{"compound": "rhenium tetraboride (ReB₄)", "space_group": "P6₃/mmc, No. 194", "method": "vdW-DF-cx", "effective isotropic shear modulus μ [GPa]": 224, "orientation-averaged Young's modulus [GPa]": 543, "isotropic Poisson ratio ν": 0.212, "elastic constant C11 [GPa]": 572, "elastic constant C12 [GPa]": 132, "elastic constant C13 [GPa]": 123}
{"compound": "xenotime-type lutetium(III) phosphate", "method": "BLYP", "effective isotropic shear modulus μ [GPa]": 66.1, "orientation-averaged Young's modulus [GPa]": 170, "isotropic Poisson ratio ν": 0.288, "elastic constant C11 [GPa]": 241, "elastic constant C12 [GPa]": 25.7, "elastic constant C13 [GPa]": 93.4, "experimental value": "shear modulus = 73.3 GPa (Hill average of elastic constants measured by Brillouin scattering), Young's modulus = 192.1 GPa (Hill average of elastic constants measured by Brillouin scattering), Poisson's ratio = 0.31 (Hill average of elastic constants measured by Brillouin scattering), C11 = 320 GPa (Brillouin scattering), C12 = 36 GPa (Brillouin scattering), C13 = 115 GPa (Brillouin scattering)"}
{"compound": "elemental ruthenium (Ru)", "method": "AM05", "effective isotropic shear modulus μ [GPa]": 221, "orientation-averaged Young's modulus [GPa]": 548, "isotropic Poisson ratio ν": 0.241, "elastic constant C11 [GPa]": 639, "elastic constant C12 [GPa]": 207, "elastic constant C13 [GPa]": 191, "experimental value": "shear modulus = 170 GPa (hcp, 298 K, annealed), Young's modulus = 432 GPa (hcp), Poisson's ratio = 0.251 (hcp), C11 = 576.3 GPa (hexagonal, single crystal, 293 K, ultrasonic), C12 = 187.8 GPa (hcp, single crystal, 298 K), C13 = 168 GPa"}
{"compound": "reedmergnerite (NaSi₃BO₈)", "method": "PBE+D3", "effective isotropic shear modulus μ [GPa]": 47.6, "orientation-averaged Young's modulus [GPa]": 117, "isotropic Poisson ratio ν": 0.234, "elastic constant C11 [GPa]": 215, "elastic constant C12 [GPa]": 13.0, "elastic constant C13 [GPa]": 48.9}
{"compound": "Cu₂Y", "space_group": "Imma, No. 74", "method": "revPBE+D3", "effective isotropic shear modulus μ [GPa]": 26.2, "orientation-averaged Young's modulus [GPa]": 72.1, "isotropic Poisson ratio ν": 0.375, "elastic constant C11 [GPa]": 149, "elastic constant C12 [GPa]": 67.0, "elastic constant C13 [GPa]": 97.3}
{"compound": "bütschliite K₂CaC₂O₆", "method": "r2SCAN0", "effective isotropic shear modulus μ [GPa]": 25.3, "orientation-averaged Young's modulus [GPa]": 65.8, "isotropic Poisson ratio ν": 0.300, "elastic constant C11 [GPa]": 134, "elastic constant C12 [GPa]": 42.7, "elastic constant C13 [GPa]": 33.1}
{"compound": "RbTi2(PO4)3", "space_group": "R-3c", "method": "revTPSS", "effective isotropic shear modulus μ [GPa]": 58.9, "orientation-averaged Young's modulus [GPa]": 151, "isotropic Poisson ratio ν": 0.286, "elastic constant C11 [GPa]": 168, "elastic constant C12 [GPa]": 66.3, "elastic constant C13 [GPa]": 100}
{"compound": "rock-salt rubidium fluoride", "space_group": "Fm3̄m, No. 225", "method": "vdW-DF-cx", "effective isotropic shear modulus μ [GPa]": 14.3, "orientation-averaged Young's modulus [GPa]": 36.3, "isotropic Poisson ratio ν": 0.270, "elastic constant C11 [GPa]": 58.1, "elastic constant C12 [GPa]": 10.4, "elastic constant C13 [GPa]": 10.4, "experimental value": "shear modulus = 12.7 GPa (single crystal, Voigt-Reuss-Hill average of single-crystal constants), Young's modulus = 33.35 GPa (NaCl structure, polycrystal, 298 K, Voigt-Reuss-Hill average of single-crystal constants, from single-crystal elastic constants), Poisson's ratio = 0.299 (NaCl structure, polycrystal, 298 K, Voigt-Reuss-Hill average of single-crystal constants, from single-crystal elastic constants), C11 = 55.09 GPa (NaCl type, single crystal, 300 K), C12 = 13.95 GPa (300 K)"}
{"compound": "α-BeH2", "space_group": "Ibam", "method": "revPBE", "effective isotropic shear modulus μ [GPa]": 21.9, "orientation-averaged Young's modulus [GPa]": 47.3, "isotropic Poisson ratio ν": 0.0783, "elastic constant C11 [GPa]": 33.1, "elastic constant C12 [GPa]": -2.8, "elastic constant C13 [GPa]": 0.0}
{"compound": "monticellite (calcium magnesium orthosilicate)", "space_group": "Pnma, No. 62", "method": "r2SCAN0", "effective isotropic shear modulus μ [GPa]": 62.1, "orientation-averaged Young's modulus [GPa]": 158, "isotropic Poisson ratio ν": 0.272, "elastic constant C11 [GPa]": 164, "elastic constant C12 [GPa]": 83.4, "elastic constant C13 [GPa]": 63.7, "experimental value": "shear modulus = 55.2 GPa (monticellite (olivine), single crystal, 298 K, isotropic average)"}
{"compound": "nickel (Ni)", "method": "optB86b-vdW", "effective isotropic shear modulus μ [GPa]": 101, "orientation-averaged Young's modulus [GPa]": 261, "isotropic Poisson ratio ν": 0.297, "elastic constant C11 [GPa]": 298, "elastic constant C12 [GPa]": 172, "elastic constant C13 [GPa]": 172, "experimental value": "shear modulus = 76 GPa (fcc), Young's modulus = 200 GPa (annealed), Poisson's ratio = 0.31 (293 K), C11 = 246.5 GPa (single crystal, 293 K, adiabatic), C12 = 147.3 GPa (single crystal, 293 K, adiabatic)"}
{"compound": "zirconium dodecaboride (ZrB₁₂)", "space_group": "Fm3̄m, No. 225", "method": "r2SCAN+D3", "effective isotropic shear modulus μ [GPa]": 221, "orientation-averaged Young's modulus [GPa]": 508, "isotropic Poisson ratio ν": 0.152, "elastic constant C11 [GPa]": 457, "elastic constant C12 [GPa]": 136, "elastic constant C13 [GPa]": 136, "experimental value": "C11 = 443 GPa (low-temperature measurement), C12 = 129 GPa (low-temperature measurement)"}